{"formula": "Sc2InN3", "sg": "I4/mmm", "xc": "DFT (PBEsol)", "volume [Å³/atom]": 11.6}
{"formula": "MgCd2ZnTe4", "sg": "I-4", "xc": "PET-OMat-S (machine-learned potential)", "volume [Å³/atom]": 34.1}
{"formula": "Zn3CdO4", "sg": "P-43m", "xc": "DFT (PBE)", "volume [Å³/atom]": 13.4}
{"formula": "Pb10S8TeSe", "sg": "P-1", "xc": "PET-OMat-S (machine-learned potential)", "volume [Å³/atom]": 28.1}
{"formula": "FePtNi2", "sg": "P-6m2", "xc": "SevenNet-l3i5 (machine-learned potential)", "volume [Å³/atom]": 12.6}
{"formula": "VFeBi", "sg": "F-43m", "xc": "DFT (PBEsol)", "volume [Å³/atom]": 16.7}
{"formula": "Hf3ZrNb4N8", "sg": "P-6m2", "xc": "PET-MAD-S 1.6 (machine-learned potential)", "volume [Å³/atom]": 11.1}
{"formula": "antifluorite Li2S", "sg": "Fm-3m", "xc": "DFT (PBE)", "volume [Å³/atom]": 15.4, "measured": "volume = 15.62 Å³/atom (diffraction)"}
{"formula": "Hf2PtNiGe2", "sg": "R3m", "xc": "DFT (PBEsol)", "volume [Å³/atom]": 17.7}
{"formula": "InGaTe2", "sg": "P63mc", "xc": "PET-OMat-S+D3(BJ) (machine-learned potential)", "volume [Å³/atom]": 32.5}
{"formula": "Si7Ge", "sg": "P-43m", "xc": "DFT (PBE)", "volume [Å³/atom]": 20.9}
{"formula": "Cu2HgZn", "sg": "Pmmm", "xc": "DFT (PBEsol)", "volume [Å³/atom]": 14.0}
{"formula": "In3Al2GaN6", "sg": "P31m", "xc": "DFT-LDA", "volume [Å³/atom]": 12.7}
{"formula": "rock-salt ytterbium monoselenide", "sg": "Fm-3m", "xc": "PET-OMat-S (machine-learned potential)", "volume [Å³/atom]": 22.6, "measured": "volume = 22.67 Å³/atom (diffraction)"}
{"formula": "rock-salt LiCl", "sg": "Fm-3m", "xc": "DFT (PBE)", "volume [Å³/atom]": 17.0, "measured": "volume = 17.00 Å³/atom (diffraction)"}
{"formula": "NiAsP", "sg": "Pca21", "xc": "PET-OMat-S (machine-learned potential)", "volume [Å³/atom]": 14.8}